MACE-MPA-0 (machine-learned potential) predicts that Cu3Al2InO6 [C2/m] has a G_VRH of 57.32 GPa, an E_VRH of 151.6 GPa, a highest Γ-point phonon frequency of the simulation cell of 677.8 cm-1 and an energy of mixing ΔE_mix (reference states: CuInO₂ and CuAlO₂, both in space group R3̄m) of 37.85 meV/atom. As measured, GaAlO3 (alloy, R-3c) has a band gap of 6.45 eV (film, XPS energy-loss onset). PBE0@PBE gives monoclinic GaAlO₃ [C2/m] a computed E_g^dir of 6.095 eV. When SiO2 (amorphous) is measured, the ionisation energy is 9.4 eV. HSE06@PBE gives SiO₂ (0 1 0) [Cc] (film 8.7 angstroms in thickness) an E_vac − E_VBM of 7.78 eV. GGA-PBE predicts that ordered Hf₀.₅Zr₀.₅O₂ (1 1 0) [I4₁/a] (film 3.6 angstroms in thickness) has an electron affinity of 2.50 eV. GGA-PBE predicts that AuCuSn₈ [C222] has an electronic DOS in a window of about ±0.2 eV centered on the Fermi energy of 0.447 states/eV per atom. revPBE predicts that Rb₂CO₃ (101̄1) [P6₃/mcm] (film 4.1 angstroms in thickness) has an electron affinity of 0.80 eV. GGA-PBEsol gives Ba₂SnTiO₆ [Amm2] (remark: doubtful) a m_h* (harmonic average over directions) of 1.067 m0. GGA-PBEsol predicts that YCuZn₂ [Fm3̄m] has an E_form of -0.22 eV/atom.